DFT results

Calculations on Al13V4Ge4 (space group F-43m) with PBE yield a lattice constant a of 11.23 Å.
Measurements on RbI (rocksalt, Fm-3m) find a band gap of 6.1 eV. Calculations on B2 rubidium iodide with PBEsol yield a computed band gap of 3.43 eV.
With r²SCAN, we obtain for PtIn2 (space group Fm-3m) a density of states within about 0.2 eV of the Fermi level of 0.362 states/eV per atom and a mean Fermi velocity of 11.99 10⁵ m/s.
Calculations on a free-standing 2D crystal of tungsten disulfide (biaxial strain ε_∥ = +2%) with PBE yield a computed smallest direct gap of 1.569 eV.